sphalerite ZnTe, -0.5% biaxial strain parallel to (110)
functional: GGA-PBE
conduction-band effective mass: 0.09 m_0
measured: unstrained ZnTe (cubic, F-43m): electron mass 0.122 m_e

NbSiC2 (space group P-4m2)
functional: AM05
density of states within about 0.2 eV of the Fermi energy: 0.654 states/eV per atom
average Fermi velocity: 3.407 10⁵ m/s

cubic BaF2
functional: LDA (VWN)
conduction-band effective mass: 0.48 m_0

wurtzite ZnO
functional: GGA-PBEsol
elastic-constant Debye temperature T_D: 387.3 K
measured: Debye temperature 416 K (wurtzite, calorimetric, low-temperature limit)

Zn2BeS2Se (space group P3m1)
functional: GGA-PBEsol
conduction-band effective mass: 0.18 m_0

B19 MoIr (space group Pmma)
functional: GGA-PBEsol
atomic volume: 14.5 Å³/atom
measured: volume 14.64 Å³/atom (diffraction)

AlInP2 (space group P3m1), -4.5% biaxial strain parallel to (0001)
functional: GW (G₀W₀@PBE)
calculated minimum direct band gap: 2.053 eV
measured: Al0.5In0.5P (alloy, F-43m): smallest direct gap 2.61 eV (film, 6e+17 carriers per cm³, p-type cladding layer in laser structure, photoreflectance)

face-centered cubic Pd
functional: GFN1-xTB (tight binding)
atomic volume: 15.8 Å³/atom
measured: volume 14.75 Å³/atom (diffraction)